Computed values

[DFT-PBE] ordered Sc₀.₂₅In₀.₂₅Ga₀.₅N in Pm, +1.5% uniaxial strain parallel to [100]: first-shell Ga bond distance (max.) = 2.023 Å, mean strain normal to the load axis = -0.372 %
[DFT-PBEsol] Cu3O2Se in P-6m2, at 2.5 GPa: lattice parameter a = 3.448 Å, cell parameter along the c axis = 15.30 Å, mass per unit volume = 6.358 g/cm^3, average nearest-neighbor distance = 1.928 Å, minimum first-shell distance around Se = 1.835 Å, first-shell Se bond distance (max.) = 1.835 Å
[DFT-r2SCAN] LaAu in Cmcm, +0.5% biaxial strain in the (001) plane: lattice parameter a = 4.007 Å, cell length b = 11.60 Å, cell parameter along the c axis = 4.791 Å, mass per unit volume = 10.02 g/cm^3, average nearest-neighbor distance = 3.153 Å, minimum first-shell distance around La = 3.171 Å; vs measured: LaAu (Cmcm): a = 3.95, b = 11.2, c = 4.78 Å (on the paper's own axes)
[DFT-HSE06] ordered Hf₀.₇₅Ti₀.₂₅Se₂, two-dimensional (2D) nanosheet: calculated smallest valence-to-conduction band gap at the same k-point = 0.944 eV